* TiPdGe [F-43m]: revPBE0 lowest zone-center optical phonon frequency (negative if imaginary) 208.1 cm⁻¹
* BaAu₂Zn₂ [I4/mmm]: SOGGA (remark: without LO-TO splitting) highest phonon wavenumber at q = 0 (without LO–TO splitting) 159 cm⁻¹
* GaSb, sheared by +1.2% between the [001] and [110] axes: PBEsol lowest zone-center optical phonon frequency (negative if imaginary) 218.2 cm⁻¹
* PbZn₄SeTe₄ [R3m]: HSE06 (remark: without LO-TO splitting) highest phonon wavenumber at q = 0 (without LO–TO splitting) 203 cm⁻¹
* Ta₂NbIr [Fm3̄m]: r2SCAN density of electronic states g(E) within roughly 0.2 eV on either side of the Fermi level 0.347 states/eV per atom, ⟨v_F⟩ 3.707 10⁵ m/s
* AuZn₅ [P6̄2m], at a pressure of 10 GPa: LDA density of electronic states g(E) within roughly 0.2 eV on either side of the Fermi level 0.150 states/eV per atom
* V5Pt [Cmmm]: PBEsol lowest zone-center optical phonon frequency (negative if imaginary) 136.8 cm⁻¹
* NaLa₂TaO₆ [P2₁/c]: PBEsol lowest zone-center optical phonon frequency (negative if imaginary) 58.74 cm⁻¹, average ε_∞ 4.563, n_avg (long-wavelength limit, mean over directions) 2.136
* wurtzite InAs: PBEsol (remark: without LO-TO splitting) highest phonon wavenumber at q = 0 (without LO–TO splitting) 211 cm⁻¹; vs lab value: InAs (P63mc): highest zone-centre phonon = 217.2 cm⁻¹ (nanostructure, 78 K, Raman scattering)
* La2NiZn [Amm2], at 3 GPa: HSE06 atomic volume 25 A^3/atom
* K₂CoF₂Br₂ [C2/m], under biaxial strain of +2% in the (001) plane: PBEsol net magnetization 0.4 μ_B/atom
* ilmenite-type ZnGeO₃ [R3̄]: PBEsol atomic volume 10 A^3/atom
* Pb₄S₃Se [Pmmn]: LDA (remark: doubtful: it includes the strain energy of another functional's geometry) ΔH_f -0.4 eV atom⁻¹
* KHg₂GaSe₄ [I4̄]: MACE-MPA-0 (machine-learned potential) ΔH_f -0.5 eV atom⁻¹
* CdZnGa4O8 [R3m]: TASK (remark: doubtful) hole eff. mass (directional harmonic avg.) 1.539 mₑ
* Sr2Zn4AlInSi2 [C2]: MACE-MPA-0 (machine-learned potential) ΔH_f -0.3 eV atom⁻¹
* n = 2 Ruddlesden–Popper Sr₃Ti₂O₇, under biaxial strain of +1.6% in the (001) plane: MACE-MPA-0 (machine-learned potential) total energy per atom referenced to zero strain 5.342 meV per atom, half-trace of the in-plane stress tensor (compression negative) 3.889 GPa
* orthorhombic CaZrO₃: G0W0+BSE binding energy E_b of the lowest-energy direct exciton 0.604 eV, lowest bright exciton energy 5.264 eV, refractive index at λ = 589 nm from the Bethe–Salpeter equation 2.074; vs lab value: refractive index = 2.06 (orthorhombic perovskite, at 589 nm, greatest principal value)
* Nb₃Ir₂NiZnAl₂ [Amm2]: MACE-MPA-0 (machine-learned potential) incompressibility 176 GPa
* LiCdSb [P6₃mc]: r²SCANh calculated band gap E_g 0.9 eV
* cristobalite-type PNO [I2₁2₁2₁]: PET-OMat-S (machine-learned potential) κ_l,avg (300 K) 47.67 W m-1 K-1, mean κ_lat of the monoisotopic crystal at T = 300 K 47.73 W m-1 K-1
* SrV₂PdS₈ [P3̄]: PET-MAD-S 1.6 (machine-learned potential) (remark: without LO-TO splitting) highest phonon wavenumber at q = 0 (without LO–TO splitting) 512 cm⁻¹
* HgBe3STe3 [Amm2]: r²SCAN+rVV10 effective mass of electrons 0.15 mₑ
* YCuPb₅ [P4/mmm]: PET-OMat-S (machine-learned potential) ΔH_f -0.1 eV atom⁻¹